Computed values

We ran PBE on InGaCdO4 [R3m] (on the lattice of InGaZnO4) and found that its average nearest-neighbor distance is 1.993 Å and its average distance from the Cd site to its 4 nearest neighbors is 2.111 Å. We ran LDA on CsCl-type AuLi and found that its electronic density of states near the Fermi level (within about 0.2 eV) is 0.241 states/eV per atom and its mean carrier speed at the Fermi energy is 10.95 10⁵ m/s. We ran PBE+D3(BJ) on Na4PbO4 [P-1] (on the lattice of Na4SnO4) (remark: doubtful) and found that its hole effective mass m_h* harmonically averaged over directions is 1.462 mₑ. We ran MACE-MPA-0 (machine-learned potential) on Zr4WSi5 [R-3m] and found that its cell volume per atom is 18.7 Å³/atom. We ran r²SCAN+rVV10 on ScZnInO4 [R3m] (under uniaxial strain of -2.4% in the [11-20] direction) and found that its strain energy is 3.480 meV/atom and its tension-positive uniaxial stress is -3.746 GPa. We ran LDA on CeOSe [F-43m] (remark: doubtful) and found that its static k value is 155.7. We ran r2SCAN on Al4AsSb3 [Cmmm] and found that its cell volume per atom is 20.9 Å³/atom. We ran GFN1-xTB (tight binding) on InGa2AlAs4 [R3m] (under uniaxial strain of -1% in the [0001] direction) and found that its strain energy is 0.572 meV/atom and its tension-positive uniaxial stress is -0.814 GPa. When an atomically thin sheet of Cd2AsBr (uniaxial strain ε_yy = +1.6%, y in-plane and ⊥ shortest lattice vector) is calculated with PBE, the average nearest-neighbor distance is 2.660 Å, the thickness excluding van der Waals radii is 3.914 Å and the d_max from Br to its first coordination shell is 2.936 Å. When BaSrRu2O6 [Amm2] is calculated with PBE, the cell volume per atom is 13.0 Å³/atom. Experiment gives unstrained ZrCl4 (P2/c) a volume of 27.82 Å³/atom (diffraction). When ZrCl4 [P2/c] (under biaxial strain of -0.75% in the (010) plane) is calculated with LDA, the cell volume per atom is 24.6 Å³/atom. When MnP-type FeAs [Pnma] (under biaxial strain of -1.5% in the (100) plane) is calculated with PBE, the net spin moment is 0.00 μ_B/atom. When TiN [Fm-3m] (on the lattice of ScN) is calculated with TPSS, the electronic density of states near the Fermi level (within about 0.2 eV) is 0.551 states/eV per atom and the mean carrier speed at the Fermi energy is 5.753 10⁵ m/s. We ran PBE+D3(BJ) on NbW2MoS8 [Imm2] (remark: doubtful: the average over energy may be far from the value at the Fermi level itself, and can even change the other way) and found that its electronic density of states near the Fermi level (within about 0.4 eV) is 0.241 states/eV per atom. We ran PBE+U on SnNF [F-43m] and found that its computed E_g is 0.00 eV. We ran SevenNet-l3i5 (machine-learned potential) on WNbVSi6 [P2] (-2.4% uniaxial strain along [001]) and found that its cell volume per atom is 13.7 Å³/atom.